Computed values

Calculations on Ti2CS (space group R3m) (on the lattice of Hf2CS) with PBEsol yield a calculated electronic band gap of 0.0 eV. In experiments on unstrained Ti2CS (MAX phase, P63/mmc), the band gap is 0 eV (a metal, no gap).
Calculations on CdHgSb4S8 (space group C2/m, monoclinic) with DD-PBE0 yield a calculated electronic band gap of 1.3 eV.
Calculations on ordered AuBr0.5I0.5 (space group P-42_1m, tetragonal) (-1% uniaxial deformation along [110]) with evGW0@r²SCAN yield a calculated electronic band gap of 2.5 eV.
Calculations on K2Li4BiSb (space group Pmm2, orthorhombic) (-1.5% uniaxial deformation along [001]) with HSE06 yield a calculated electronic band gap of 1.1 eV.
Calculations on Ti2Ag2C (space group R-3m, rhombohedral) with HSE12s+SOC yield a calculated electronic band gap of 0.0 eV.
With r2SCAN, we obtain for LaHfTaO6 (space group P4_2nm, tetragonal) a calculated electronic band gap of 3.8 eV.
Calculations on WAs2 (space group C2/m, monoclinic) (+2.4% (010) biaxial strain, out-of-plane dimension fixed) with LDA yield a calculated electronic band gap of 0.0 eV.
Calculations on ordered Ga0.25Al0.75N (space group Amm2, orthorhombic) (ε_biax = -1.5% in the (001) plane) with r2SCAN yield a calculated electronic band gap of 3.7 eV. In the lab, Ga0.25Al0.75N (alloy, wurtzite, P63mc) shows a band gap of 5.25 eV (film, 300 K, deep-UV photoluminescence).
Calculations on RbCaSbI6 (space group P312, trigonal) (ε_biax = -0.75% in the (0001) plane) with DD-r²SCANH yield a calculated electronic band gap of 4.2 eV.
Calculations on ZrV3CN3 (space group Amm2, orthorhombic) with r2SCAN yield a calculated electronic band gap of 0.0 eV.
Calculations on NaZnAsO4 (space group I-4, tetragonal) (+2% uniaxial deformation along [100]) with HSE06 yield a calculated electronic band gap of 4.9 eV.
Calculations on cubic antiperovskite Ca3SnO (ε_biax = +1.5% in the (110) plane) with optPBE-vdW yield a calculated electronic band gap of 0.0 eV.
Calculations on Ti2Co (space group I4/mcm, tetragonal) (same cell size and shape as Zr2Co) with HSE06 yield a calculated electronic band gap of 0.0 eV. Experiment gives unstrained Ti2Co (Fd-3m) a band gap of 0 eV (a metal, no gap).
Calculations on BeCuGaSe3 (space group Cm, monoclinic) with PBEsol yield a calculated electronic band gap of 0.6 eV.
Calculations on Y2N (space group R-3m) with HISS yield a calculated electronic band gap of 0.0 eV.
Calculations on InSc3N2As2 (space group P3m1, trigonal) with r²SCAN-L yield a calculated electronic band gap of 0.0 eV.
Calculations on SnGe2O6 (space group P-31m) with r2SCAN yield a calculated electronic band gap of 2.4 eV.
Calculations on FeAsO4 (space group I4_1md, tetragonal) with HISS (remark: doubtful: the run may have ended in a false, metastable or unconverged electronic or spin state) yield a calculated electronic band gap of 4.5 eV.
With LDA, we obtain for Co2Al5 (space group C2/m) a calculated electronic band gap of 0.0 eV.
With TPSS, we obtain for Ba2Bi2O2S3 (space group C2/m) a calculated electronic band gap of 1.7 eV.
With DD-RSH-CAM, we obtain for LiNiBr4 (space group I-4, tetragonal) a calculated electronic band gap of 2.9 eV.
With DD-PBE0, we obtain for Y2SeS2 (space group C2/m, monoclinic) a calculated electronic band gap of 2.4 eV.
Calculations on ordered In0.4Al0.6As (space group I-4m2, tetragonal) (under 1 GPa) with r²SCAN+SOC yield a calculated electronic band gap of 1.4 eV.
Calculations on NbW2Au3 (space group P4/mmm, tetragonal) with HSE06 yield a calculated electronic band gap of 0.0 eV.
With HSE06, we obtain for ordered Ge0.75Si0.25 (space group P-4m2, tetragonal) (+1.5% uniaxial deformation along [001]) a calculated electronic band gap of 0.9 eV.
Calculations on rock-salt BaO (space group Fm-3m, cubic) with DSH yield a calculated electronic band gap of 4.7 eV. In experiments on BaO (Fm-3m), the band gap is 4.0 eV (rocksalt).
With PBEsol+SOC, we obtain for RbMgAgTe2 (space group I-4m2, tetragonal) a calculated electronic band gap of 1.2 eV.
With HSE06, we obtain for Nb9Fe2Ru (space group C2/m, monoclinic) (ε_biax = +1% in the (001) plane) a calculated electronic band gap of 0.0 eV.
Calculations on MgInAlSe4 (space group I-4, tetragonal) (ε_biax = +1.5% in the (110) plane) with HSE06 yield a calculated electronic band gap of 2.8 eV.
Calculations on zinc-blende GaN (space group F-43m) (-3% biaxial strain in the (110) plane, other dimensions held) with RS-DDH yield a calculated electronic band gap of 3.5 eV. In experiments on unstrained GaN (zincblende, F-43m), the band gap is 3.28 eV.
Calculations on Be2PN3 (space group Cmc2_1, orthorhombic) with vdW-DF3-opt2 yield a calculated electronic band gap of 4.9 eV.
Calculations on Hf5BN4 (space group I4/m, tetragonal) (under 1.5 GPa) with HSE06 yield a calculated electronic band gap of 0.0 eV.